Crystal	Space group	System	Method	Volume [Å³ per atom]	expt.
hexagonal close-packed zinc	-	-	PET-MAD-S 1.6 (machine-learned potential)	15.1	volume = 15.21 Å³/atom (diffraction)
K₆BiAs (potassium bismuth arsenide)	P4/mmm	-	LDA	32.9	-
Zn₂Bi intermetallic	P6/mmm	-	PET-OMat-S (machine-learned potential)	22.5	-
rutile tungsten dioxide	P4₂/mnm	-	PBEsol	10.9	WO2 (P21/c): volume = 11.09 Å³/atom (diffraction)
ZrTi₂TaSi₈ (zirconium titanium tantalum silicide)	Pmm2	-	r2SCAN	15.0	-
ZrPCl	P3m1	(0001) plane strained biaxially by +1.6%	PET-OMat-S+D3(BJ) (machine-learned potential)	23.2	-
HfNb₃ intermetallic	P6̄m2	-	r2SCAN	19.3	-
Sc₂AlN₃ (scandium aluminum nitride)	Immm	-	r²SCAN+rVV10	10.4	-